First-principles data

With r2SCAN+rVV10, we obtain for an atomically thin sheet of Co2AsTe2 a work function Φ of 4.76 eV. Calculations on AlCrV2 (P4_2/mmc, tetragonal) with DFT-PBEsol yield a V/N of 12.8 Å3/atom. Calculations on NbIr3 (P63/mmc) with DFT (r2SCAN) yield a calculated E_gap of 0.00 eV. With DFT (r2SCAN), we obtain for Ni6PdCoGe4 (P4mm, tetragonal) (1 + 1 superlattice) an electronic DOS in a window of about ±0.4 eV centered on the Fermi energy of 0.443 states/eV per atom. With hybrid DFT (HSE06), we obtain for CaCu2Sn2 (C2/m) an electronic DOS in a window of about ±0.4 eV centered on the Fermi energy of 0.292 states/eV per atom. With DFT-PBEsol, we obtain for ordered AlAs0.5P0.5 (P-3m1, trigonal) (2 + 2 superlattice) a ΔH_f of -0.33 eV per atom. Calculations on Zn2Sn2TeSSe2 (P3m1, trigonal) (2 + 2 superlattice) with vdW-DF2 (remark: doubtful: it includes the strain energy of another functional's geometry) yield a ΔH_f of -0.38 eV per atom. Calculations on chalcopyrite magnesium silicon arsenide with DFT (r2SCAN) yield an effective mass of electrons of 0.35 m₀. With hybrid DFT (HSE06), we obtain for GaInCu2Ag2Sc2 (P-4m2, tetragonal) (3 + 3 superlattice) a V/N of 17.2 Å3/atom. With DFT (r2SCAN), we obtain for WVB4 (Pmma, orthorhombic) (2 + 2 superlattice) an electronic DOS in a window of about ±0.4 eV centered on the Fermi energy of 0.427 states/eV per atom. Calculations on Cu2Au (Cmcm, orthorhombic) with DFT-PBEsol yield a V/N of 13.5 Å3/atom. With hybrid DFT (HSE06), we obtain for Ba2Mg2BiSbH2 (P4mm) (1 + 1 superlattice) an effective mass of electrons of 0.32 m₀. With DFT-PBEsol, we obtain for IrAlTa3Zr3 (R3, rhombohedral) (1 + 1 superlattice) a ΔH_f of -0.30 eV per atom. With SevenNet-l3i5 (machine-learned potential), we obtain for RuKCsI6 (F-43m, cubic) (1 + 1 superlattice) a G_H of 3.22 GPa, a modulus of elasticity (Hill average) of 8.53 GPa, a max. Γ phonon freq. (computed cell) of 187.9 1/cm, a ν (Hill average) of 0.326, a longitudinal wave velocity of the polycrystalline aggregate of 1.677 km s⁻¹ and a transverse sound velocity v_t of the polycrystalline aggregate of 0.853 km s⁻¹. Calculations on Mo2RuPtSi2 (P21/c) (2 + 2 superlattice) with r2SCAN+SOC (remark: doubtful: it includes the strain energy of another functional's geometry) yield a ΔH_f of -0.46 eV per atom. With DFT (r2SCAN), we obtain for HfZrTi2N4 (P2/m) a V/N of 10.7 Å3/atom. With DFT-PBEsol, we obtain for Ba2Ag4Zn2SiGe (Pmn21) (2 + 2 superlattice) a ΔH_f of -0.21 eV per atom. With TPSS, we obtain for GaAlNi2Fe4 (P-4m2, tetragonal) (2 + 2 superlattice) a V/N of 11.5 Å3/atom. With PET-OMat-S (machine-learned potential), we obtain for In3Au2 (P-3m1, trigonal) a V/N of 24.5 Å3/atom. With DFT (LDA), we obtain for Rh3Ir3Hf4 (Cmmm, orthorhombic) (1 + 1 superlattice) (remark: doubtful: it includes the strain energy of another functional's geometry) a ΔH_f of -0.76 eV per atom. Calculations on K6OS2 (P-3m1, trigonal) with HSE06+BSE yield a binding energy of the lowest Q = 0 exciton of 0.809 eV and an optical gap (lowest bright exciton) of 2.256 eV. Calculations on YSiGe (P2/c, monoclinic) (2 + 2 superlattice) with hybrid DFT (HSE06) yield an electronic DOS in a window of about ±0.4 eV centered on the Fermi energy of 0.303 states/eV per atom. With hybrid DFT (HSE06), we obtain for CuYMgP2 (P3m1, trigonal) a calculated E_gap of 0.82 eV. Calculations on GaZnLiRh (P-1, triclinic) (2 + 2 superlattice) with DFT-PBEsol yield a V/N of 13.7 Å3/atom. Calculations on rutile NbO2 (P42/mnm) with DFT (LDA) yield a V/N of 11.7 Å3/atom. In experiments on NbO2 (I41/a), the volume is 11.72 Å³/atom (diffraction). Calculations on PdYAsP (P4/nmm, tetragonal) with DFT-PBEsol yield a volumetric mass density of 6.892 g/cc, an average distance from each atom to its closest neighbor of 2.655 Å, a cell length a of 3.905 Å, a cell parameter along the c axis of 9.519 Å and an average distance between Y and its 12 nearest neighbours of 3.029 Å. With AK13, we obtain for AlScAg2O4 (P2/m, monoclinic) (1 + 1 superlattice) an effective mass of electrons of 0.60 m₀. With rev-vdW-DF2, we obtain for CdZnSn2Te4 (P3m1, trigonal) (2 + 2 superlattice) a ΔH_f of -0.19 eV per atom. With DFT (r2SCAN), we obtain for LiCu4In (F-43m) a V/N of 13.9 Å3/atom. Calculations on IrRuLaAsSi (P4mm, tetragonal) (1 + 1 superlattice) with HSE12s+SOC yield a calculated E_gap of 0.00 eV. Calculations on SrCaAgMg (Pm) (1 + 1 superlattice) with hybrid DFT (HSE06) yield a V/N of 33.5 Å3/atom. Calculations on CdI2-type silicon disulfide with DFT (LDA) yield a V/N of 17.4 Å3/atom. In the lab, SiS2 (I-42d) shows a volume of 21.34 Å³/atom (diffraction).